* AgAlS2 in Pna21: HSE06 V/N 21.5 Å³/atom [experiment: AgAlS2 (P3m1): volume = 18.14 Å³/atom (diffraction)]